Task: estimate the AM05 result for Mg3Hg3SeS5 (Cm).
Answer: mh* (harmonic average over directions) 0.271 m₀ and alloy formation enthalpy from the R3m parent compounds MgHgS2 and MgHgSe2 5.521 meV/atom

Q: What does DFT (r2SCAN) give for Tl3TaSe4 (I-43m) (remark: doubtful)?
A: The mh* (harmonic average over directions) is 0.832 m₀.

Task: estimate the DFT (LDA) result for HfBr4 (hafnium tetrabromide) (P2/c) (remark: doubtful).
Answer: mh* (harmonic average over directions) 1.131 m₀

Q: What does DFT (r2SCAN) give for CdHgZnTe3 (Imm2)?
A: The mh* (harmonic average over directions) is 0.134 m₀.

Task: estimate the DFT (PBE) result for In2Ga3AlP6 (Pm).
Answer: mh* (harmonic average over directions) 0.195 m₀ and alloy formation enthalpy from the Pm parent compounds Ga5AlP6 and In5AlP6 17.06 meV/atom

Task: estimate the PBE+D3(BJ) result for a 2D form of MgHgI4 (P21/m) (2 layers) (remark: doubtful).
Answer: mh* (harmonic average over directions) 0.976 m₀

Task: estimate the rSCAN result for CsGeI3 (R3m).
Answer: mh* (harmonic average over directions) 0.173 m₀

Q: What does DFT (PBE) give for Cd5HgS3Se3 (Pm)?
A: The mh* (harmonic average over directions) is 0.127 m₀.

Q: What does GLLB-SC give for a 2D form of WMoSe2Te2?
A: The mh* (harmonic average over directions) is 0.606 m₀.

Task: estimate the DFT (PBEsol) result for Ga2Al3As5 (R3m).
Answer: mh* (harmonic average over directions) 0.136 m₀

Task: estimate the DFT (r2SCAN) result for AlInGaPSb2 (C2221).
Answer: mh* (harmonic average over directions) 0.139 m₀, ω_max(Γ) of the simulation cell 375.6 cm^-1 and alloy formation enthalpy from the I-4m2 parent compounds In2GaPSb2 and Al2GaPSb2 -3.547 meV/atom

Q: What does DFT (PBEsol) give for a sheet of Sn3S2TeSe3?
A: The mh* (harmonic average over directions) is 0.307 m₀.

Q: What does PBE+D3(BJ)+SOC give for Cd3SSeTe (Imm2) (remark: doubtful: the gap is so narrow that the bands may be inverted)?
A: The mh* (harmonic average over directions) is 0.084 m₀.

Q: What does DFT (PBEsol) give for HfZrTi2S8 (P1)?
A: The mh* (harmonic average over directions) is 0.388 m₀.

Task: estimate the rev-vdW-DF2 result for CrSiTe3 (chromium silicon telluride) (R-3).
Answer: mh* (harmonic average over directions) 0.987 m₀ and largest on-site spin moment 3.021 μ_B
Measurements on it find an ordered moment of 2.86 μB (layered rhombohedral, single crystal, for Cr, 2 K, dc magnetization).

Task: estimate the mBJ result for RhTaO4 (I41md).
Answer: mh* (harmonic average over directions) 1.842 m₀

Q: What does PBEsol+D3 give for As2S2Se (I41md) (remark: doubtful: it relaxed to a cell whose proportions differ from the given one's by over 8%)?
A: The mh* (harmonic average over directions) is 0.561 m₀.

Task: estimate the PBE+D3(BJ) result for a sheet of gamma-InSe (R3m) (1 layer).
Answer: mh* (harmonic average over directions) 4.072 m₀

Q: What does RPBE+D3 give for In2SeS (R3m)?
A: The mh* (harmonic average over directions) is 0.239 m₀.

Task: estimate the DFT (PBE) result for Cs4RbCa2As3 (I4/mmm) (remark: doubtful: the gap is so narrow that the bands may be inverted).
Answer: mh* (harmonic average over directions) 0.656 m₀

Task: estimate the rev-vdW-DF2 result for a 2D form of WSSe (P-3m1) (4 layers).
Answer: mh* (harmonic average over directions) 0.731 m₀

Q: What does rVV10 give for a sheet of 2H-WTe2 (P63/mmc) (2 layers)?
A: The mh* (harmonic average over directions) is 0.418 m₀.

Task: estimate the DFT (r2SCAN) result for ZrSnHf2Si4O16 (Immm).
Answer: mh* (harmonic average over directions) 1.634 m₀, G_VRH 137.5 GPa, VRH Young's modulus 351.0 GPa, ω_max(Γ) of the simulation cell 874.2 cm^-1 and alloy formation enthalpy from the Cmmm parent compounds SnHfSi2O8 and ZrHfSi2O8 -0.115 meV/atom

Task: estimate the DFT (LDA) result for SrPbTi2O6 (I-42m) (remark: doubtful).
Answer: mh* (harmonic average over directions) 1.000 m₀

Q: What does r2SCAN+D3(BJ) give for PAsO4 (Pnma)?
A: The mh* (harmonic average over directions) is 3.458 m₀.

Task: estimate the DFT (PBEsol) result for NaLiCdSiO4 (Pmm2) (remark: doubtful).
Answer: mh* (harmonic average over directions) 1.404 m₀

Task: estimate the DFT (PBEsol) result for K2PdBrCl3 (Amm2) (remark: doubtful).
Answer: mh* (harmonic average over directions) 3.388 m₀

Task: estimate the DFT (r2SCAN) result for Si4C2SnGe (Pm).
Answer: mh* (harmonic average over directions) 0.246 m₀ and alloy formation enthalpy from the Pmn21 parent compounds Si2CGe and Si2CSn 13.08 meV/atom

Q: What does PBE+D3(BJ) give for Mg3Al2S6 (Pnnm)?
A: The mh* (harmonic average over directions) is 0.999 m₀.

Task: estimate the AM05 result for Ta3NbN4 (C2).
Answer: mh* (harmonic average over directions) 0.162 m₀ and alloy formation enthalpy from the I41md parent compounds NbN and TaN -2.717 meV/atom

Task: estimate the DFT (LDA) result for GeSiN2O (Cc) (remark: doubtful).
Answer: mh* (harmonic average over directions) 5.186 m₀

Q: What does DFT (PBE) give for Sc3AlGaN5 (Cmcm)?
A: The mh* (harmonic average over directions) is 0.325 m₀ and the alloy formation enthalpy from the I4/mmm parent compounds Sc3Ga2N5 and Sc3Al2N5 is -0.610 meV/atom.